First-principles data

TM gives Al3CaOs2 (P4/mmm) a cell volume per atom of 16.3 Å^3/atom.
HSE gives Ag2AlInSe2Te2 (P1) a cell volume per atom of 29.4 Å^3/atom.
r²SCAN predicts that CSi2Sn (Fmm2) (+2.4% equibiaxial strain in (001)) has a cell volume per atom of 19.3 Å^3/atom.
r²SCAN gives InTe2Y (R-3m) a cell volume per atom of 34.1 Å^3/atom.
r²SCAN gives SrRhSb (P63/mmc) a cell volume per atom of 26.6 Å^3/atom.
DFT-LDA predicts that AlAsS3Se (P1) has a cell volume per atom of 22.6 Å^3/atom.
GGA-PBEsol gives TaCuGaAl (Pmmm) a cell volume per atom of 14.4 Å^3/atom.
optB88-vdW predicts that Sb2Sn2Sr (C2/m) has a cell volume per atom of 34.7 Å^3/atom.
r²SCAN predicts that cubic barium disilicide has a cell volume per atom of 25.5 Å^3/atom. In the lab, BaSi2 (P-3m1) shows a volume of 25.20 Å³/atom (diffraction).
r²SCAN gives As2BiCd3Sb3Sn3 (Cm) a cell volume per atom of 33.2 Å^3/atom.
GGA-PBEsol gives Cu2MnNi (I-4m2) a cell volume per atom of 11.4 Å^3/atom.
HSE predicts that PPdTi (P-62m) has a cell volume per atom of 14.2 Å^3/atom.